Within GFN1-xTB (tight binding), SnGe (space group Imm2) ((100)-plane biaxial strain: +2.4%) is found to have a mean atomic volume of 29 Å³ per atom.

Within MACE-MPA-0 (machine-learned potential), Mn2Fe2Co10NiPd (space group I4/mmm) ((001)-plane biaxial strain: -2%) is found to have a mean atomic volume of 11 Å³ per atom.

Au3CuI4 (space group R-3m) was studied in PBE, where its mean atomic volume equals 27 Å³ per atom.

Within r2SCAN, Pb3HfTi2S9 (space group Cmmm) is found to have a calculated Eg^dir of 0.587 eV.

Within HSE06@PBE, HgInGaTe4 (space group I-4) ((001)-plane biaxial strain: +0.75%) is found to have a calculated Eg^dir of 1.170 eV.

Within PBE+U, NaYMn6O8 (space group R3) is found to have a formation energy from the elements of -2.0 eV/atom.

Within GFN1-xTB (tight binding), α-Si3N4 (space group P31c) (-1.5% uniaxial strain along [0001], other dimensions held) is found to have an electron effective mass of 0.84 m0. When Si3N4 (amorphous) is measured, the electron mass is 0.5 m_e (film, approximate value).

w-boron nitride (space group P6_3mc) (-1% uniaxial strain parallel to [11-20]) was studied in PBE+D3, where its strain energy Es equals 1.728 meV per atom and its applied uniaxial stress (σ > 0 for tension) equals -9.415 GPa.

Within MACE-MPA-0 (machine-learned potential), GeScInSe4 (space group I-4m2) (-3% uniaxial strain parallel to [001]) is found to have a mean atomic volume of 24 Å³ per atom.

Within PBE, SnGeSeTe (space group Amm2) ((001) plane strained biaxially by -2.25%, remaining dimensions unchanged) is found to have a strain energy Es of 12.29 meV per atom and an average in-plane normal stress (+ tensile, − compressive) of -3.241 GPa.

Ga2AlNSb2 (space group Imm2) was studied in LDA, where its mean atomic volume equals 21 Å³ per atom.

BP (boron phosphide) (space group Fmm2) was studied in PBE+D2, where its mean atomic volume equals 16 Å³ per atom. As measured, BP (F-43m) has a volume of 11.68 Å³/atom (diffraction).

Within r2SCAN, Mg4S2SeTe (space group P3m1) is found to have a mean atomic volume of 26 Å³ per atom.

Zr4CoAg (space group I422) was studied in rev-vdW-DF2, where its D(E) averaged from about 0.2 eV below to about 0.2 eV above EF equals 1.293 states/eV per atom.

Within PBE, Ti4IrAg3 (space group P4/mmm) (remark: doubtful: it includes the strain energy of another functional's geometry) is found to have a formation energy from the elements of -0.1 eV/atom.

Hf2ZrWC4 (space group C2/m) ((100)-plane biaxial strain: -0.5%) was studied in r2SCAN, where its mean atomic volume equals 12 Å³ per atom.

Within r2SCAN, Cs3CrGe2O7 (space group C2/c) is found to have a highest spin moment of any atom of 2.820 Bohr magnetons.

CuGaTi2O6 (space group R3) (+1.6% uniaxial strain parallel to [1-100]) was studied in PBE, where its strain energy Es equals 1.510 meV per atom and its applied uniaxial stress (σ > 0 for tension) equals 2.983 GPa.

Within PBE, inverse spinel magnesium gallate (space group Imma) (+2.25% uniaxial strain parallel to [001]) (remark: doubtful: the differences between the cells may be largely numerical noise or rounding) is found to have a harmonic mean of the directional hole effective masses of 1.473 m0.

TaSiCSn (space group Pmm2) (-0.5% uniaxial strain along [001]) was studied in PBE (remark: doubtful), where its average electron speed at the Fermi level equals 3.081 10⁵ m/s.

ScInO3 (space group R3c) was studied in GW (G0W0@PBE), where its calculated Eg^dir equals 4.221 eV.

Within PBE0@PBE, CsCl-type lithium chloride is found to have a calculated Eg^dir of 7.160 eV. In experiments on LiCl (NaCl structure, Fm-3m), the band gap is 9.4 eV.

HfTi2TaSi8 (space group Pm) (at 6 GPa) was studied in PET-MAD-S 1.6 (machine-learned potential), where its mean atomic volume equals 14 Å³ per atom.

AlZrCN (space group P4/mmm) ((001)-plane biaxial strain: +1.5%) was studied in r2SCAN (remark: without LO-TO splitting), where its maximum zone-center phonon frequency (no LO-TO splitting) equals 631 cm⁻¹.

FeAl2F9 (space group P-3m1) was studied in r2SCAN, where its magnetic moment per atom equals 0.0 Bohr magnetons per atom.

Within MS2, CdSn3S4 (space group R-3m) (+3% uniaxial strain along [0001], other dimensions held) is found to have a calculated Eg^dir of 0.253 eV.

Co3Au3Sn2 (space group P-6m2) was studied in MS2, where its calculated band-gap energy equals 0.0 eV.

GaAl2PAs2 (space group P3m1) was studied in PET-OMAD-S (machine-learned potential), where its mean atomic volume equals 22 Å³ per atom.

LiInSe2 (space group Pna21) was studied in PBE, where its lattice constant a equals 7.331 Å, its b-axis lattice constant equals 8.552 Å, its lattice parameter c equals 6.926 Å, its density equals 4.278 g/cm3, its mean nearest-neighbour distance equals 2.583 Å and its minimum pair distance r_min around In sites equals 2.619 Å. When it is measured, a = 7.195 Å (powder X-ray diffraction, on the paper's own axes) and the density is 4.47 g/cm³ (orthorhombic).

Within PBE, VNbO4 (space group I-4m2) (remark: doubtful: it includes the strain energy of another functional's geometry) is found to have a relative total energy (P21/c phase taken as zero) of 38.19 meV per atom.

Within PBEsol, Nb2CrSi6 (space group C222) is found to have a density of 5.535 g/cm3, a mean nearest-neighbour distance of 2.501 Å, a lattice constant a of 4.625 Å, a b-axis lattice constant of 8.162 Å, a lattice parameter c of 6.459 Å and a Nb-site bond length averaged over the 10 nearest neighbours of 2.652 Å.

Sc2In3GaN6 (space group Cm) ((001)-plane biaxial strain: +1.2%) was studied in PBEsol, where its lattice constant a equals 10.24 Å, its b-axis lattice constant equals 4.621 Å, its lattice parameter c equals 6.341 Å, its density equals 6.878 g/cm3, its mean nearest-neighbour distance equals 2.200 Å and its shortest N–neighbor distance in the first coordination shell equals 2.167 Å.